{"formula": "W2CoNi", "sg": "Fm-3m", "case": "at 6 GPa", "xc": "PET-OMat-S (machine-learned potential)", "volume [Å³/atom]": 13.1}
{"formula": "zinc blende Si0.5Sn0.5", "case": "+1% [111] uniaxial strain", "xc": "DFT (PBE)", "volume [Å³/atom]": 28.1}
{"formula": "CoPt2Ni", "sg": "Pmmm, no. 47", "case": "under biaxial strain of -1.5% in the (001) plane", "xc": "SevenNet-l3i5 (machine-learned potential)", "energy relative to the unstrained cell [meV/atom]": 7.657, "mean in-plane stress, positive in tension [GPa]": -6.132}
{"formula": "ordered ZrGe0.5Si0.5Se4", "sg": "Pmmm, no. 47", "xc": "MACE-MPA-0 (machine-learned potential)", "formation energy [eV/atom]": -0.58}
{"formula": "ordered PtPdGe0.5Si1.5", "sg": "Pm, no. 6", "case": "under biaxial strain of -4.5% in the (001) plane", "xc": "DFT (LDA)", "longest distance from Ge to its first shell of neighbours [Å]": 2.698, "strain normal to the (001) plane [%]": 5.630}
{"formula": "Al3AsSb2", "sg": "P3m1, no. 156", "case": "under biaxial strain of -3% in the (11-20) plane", "xc": "DFT (PBE)", "strain normal to the (11-20) plane [%]": 2.074}
{"formula": "ordered Mg0.5Cd0.5CuO2", "sg": "Pm, no. 6", "xc": "DFT (r2SCAN)", "remark": "doubtful", "volume [Å³/atom]": 12.4}
{"formula": "CdPbPSb", "sg": "R3m, no. 160", "xc": "DFT (PBEsol)", "formation energy [eV/atom]": 0.21}
{"formula": "CdMg5Te6", "sg": "C2, no. 5", "xc": "DFT (LDA)", "lattice constant a [Å]": 7.203, "lattice constant b [Å]": 4.205, "lattice constant c [Å]": 20.39, "density [g/cm³]": 5.380, "mean distance to the nearest neighbour [Å]": 2.862, "β of the conventional cell [°]": 92.63}
{"formula": "corundum-type chromia", "case": "+0.75% [11-20] uniaxial strain", "experimental value": "unstrained Cr2O3 (R-3c): volume 9.64 Å³/atom (diffraction)", "xc": "DFT (PBEsol)", "volume [Å³/atom]": 9.3}
{"formula": "HfTa2C3", "sg": "Immm, no. 71", "case": "under biaxial strain of -1% in the (001) plane", "xc": "DFT (r2SCAN)", "density of states within about 0.2 eV of the Fermi level [states/eV per atom]": 0.263, "energy relative to the unstrained cell [meV/atom]": 4.944, "mean in-plane stress, positive in tension [GPa]": -7.052}
{"formula": "ordered Hf0.25Zr0.25Ti0.5Si", "sg": "Pm, no. 6", "case": "-1.5% [001] uniaxial strain", "xc": "PET-OMAD-S (machine-learned potential)", "volume [Å³/atom]": 15.7}
{"formula": "Li2SnN2", "sg": "P-3m1", "case": "+1% uniaxial strain along [0001]", "xc": "PET-OMat-S (machine-learned potential)", "volume [Å³/atom]": 10.4}
{"formula": "Mg2GeZnS4", "sg": "P4mm, no. 99", "xc": "DFT (PBEsol)", "formation energy [eV/atom]": -0.93}
{"formula": "Y3GeN3O2", "sg": "Fmm2, no. 42", "case": "cell parameters taken from La3GeN3O2", "xc": "HSE06@PBE", "remark": "doubtful: a control may not isolate what it is meant to, or may not be quite as described", "computed smallest direct gap [eV]": 3.830}
{"formula": "Sn3As4", "sg": "P63/m, no. 176", "xc": "PET-MAD-S 1.6 (machine-learned potential)", "formation energy [eV/atom]": 0.16}
{"formula": "zirconium germanate", "sg": "I-4m2, no. 119", "case": "under biaxial strain of +4.5% in the (110) plane", "xc": "DFT (LDA)", "lattice constant a [Å]": 3.778, "lattice constant c [Å]": 10.66, "density [g/cm³]": 4.996, "mean distance to the nearest neighbour [Å]": 1.950, "shortest distance from Zr to its first shell of neighbours [Å]": 2.028, "longest distance from Zr to its first shell of neighbours [Å]": 2.208}
{"formula": "Mg3NAs", "sg": "Pnma, no. 62", "xc": "DFT (PBEsol)", "formation energy [eV/atom]": -0.80}
{"formula": "Co4NiSi10", "sg": "R-3m, no. 166", "xc": "DFT (LDA)", "density of states within about 0.4 eV of the Fermi level [states/eV per atom]": 0.301}
{"formula": "ordered Sn0.75Ge0.25O2", "sg": "Immm, no. 71", "xc": "SevenNet-l3i5 (machine-learned potential)", "formation energy [eV/atom]": -1.60}
{"formula": "KSrI3", "sg": "P4/mbm, no. 127", "xc": "DFT (PBE)", "elastic constant C33 [GPa]": 36.44, "elastic constant C44 [GPa]": 4.18, "Poisson's ratio (Hill average)": 0.331}
{"formula": "InGaAlN3", "sg": "P3m1, no. 156", "case": "+3.6% [11-20] uniaxial strain", "xc": "DFT (PBEsol)", "mean electron effective mass [m_e]": 0.14}
{"formula": "MgAl", "sg": "P-6m2, no. 187", "xc": "DFT (PBE)", "volume [Å³/atom]": 19.4}
{"formula": "Sr2ScTaO6", "sg": "P4/mmm", "xc": "DFT (PBEsol)", "density [g/cm³]": 6.248, "mean distance to the nearest neighbour [Å]": 2.129, "lattice constant a [Å]": 4.029, "lattice constant c [Å]": 8.141, "mean distance from the Ta site to its 6 nearest neighbours [Å]": 1.991}
{"formula": "ZrCoP", "sg": "P-62m, no. 189", "xc": "SevenNet-l3i5 (machine-learned potential)", "lowest optical phonon at the zone centre (negative if imaginary) [cm⁻¹]": 82.97}
{"formula": "ordered CoPdSi0.5Ge0.5", "sg": "P3m1, no. 156", "case": "-2.25% [0001] uniaxial strain", "xc": "DFT (PBEsol)", "volume [Å³/atom]": 12.6}
{"formula": "CaCuNiF6", "sg": "P-31c, no. 163", "xc": "DFT (r2SCAN)", "largest spin moment on one atom [μB]": 1.780}
{"formula": "Ru4GeSi", "sg": "P-6m2", "xc": "r2SCAN+rVV10", "remark": "doubtful: it includes the strain energy of another functional's geometry", "formation energy [eV/atom]": -0.03}
{"formula": "hcp Co", "sg": "P63/mmc", "case": "-2% biaxial strain in the (0001) plane", "experimental value": "unstrained Co (P63/mmc): ordered moment 1.71 μB (powder, for Co)", "xc": "DFT (PBEsol)", "density of states within about 0.2 eV of the Fermi level [states/eV per atom]": 0.875, "spin polarisation near the Fermi level [%]": -61.95, "largest spin moment on one atom [μB]": 1.544, "mean in-plane stress, positive in tension [GPa]": -11.43}
{"formula": "wurtzite GaN", "sg": "P63mc", "experimental value": "volume 11.52 Å³/atom (diffraction)", "xc": "DFT (LDA)", "volume [Å³/atom]": 11.2}
{"formula": "Ca2PCl", "sg": "P3m1, no. 156", "xc": "DFT (PBEsol)", "elastic constant C33 [GPa]": 74.45, "elastic constant C44 [GPa]": 2.20, "Poisson's ratio (Hill average)": 0.386}
{"formula": "Li2I3", "sg": "R-3c, no. 167", "case": "at a pressure of 8 GPa", "xc": "AM05", "volume [Å³/atom]": 23.3}